Task: estimate the DFT (r2SCAN) result for orthorhombic CeBaO₃ (space group Pnma).
Answer: electronic dielectric constant 4.93, min. optical phonon freq. (Γ point) 56 cm-1, maximum zone-center phonon frequency with LO-TO splitting 672 cm-1 and average frequency of the IR-active modes 149 cm-1

Q: What does DFT (r2SCAN) give for BiPO₄ (space group I4₁/amd)?
A: The electronic dielectric constant is 3.93, the min. optical phonon freq. (Γ point) is 78 cm-1 and the maximum zone-center phonon frequency with LO-TO splitting is 1148 cm-1.

In experiments on SnS (Pnma), the electronic permittivity is 14 (single crystal, along c, 300 K, oscillator fit to polarised far-infrared reflectivity).
Q: What does DFT (r2SCAN) give for alpha-SnS (space group Pnma)?
A: The electronic dielectric constant is 12.46.

Task: estimate the DFT (r2SCAN) result for Be₂P₂O₇ (space group C2/m).
Answer: electronic dielectric constant 2.24

Q: What does DFT (r2SCAN) give for rhombohedral perovskite CsGeCl₃?
A: The electronic dielectric constant is 3.91.

Q: What does DFT (PBEsol) give for ordered Cs₀.₅K₀.₅LaO₂ (space group Pm)?
A: The electronic dielectric constant is 3.99, the min. optical phonon freq. (Γ point) is 48 cm-1, the maximum zone-center phonon frequency with LO-TO splitting is 475 cm-1, the phonon contribution to the static relative permittivity is 16.1 and the average frequency of the IR-active modes is 152 cm-1.

Task: estimate the DFT (r2SCAN) result for WIn₆O₁₂ (space group R3̄).
Answer: electronic dielectric constant 4.83, min. optical phonon freq. (Γ point) 93 cm-1 and maximum zone-center phonon frequency with LO-TO splitting 819 cm-1

Q: What does DFT (r2SCAN) give for GaTl₃F₆ (space group Fm3̄m)?
A: The electronic dielectric constant is 3.15, the min. optical phonon freq. (Γ point) is -87 cm-1 and the maximum zone-center phonon frequency with LO-TO splitting is 547 cm-1.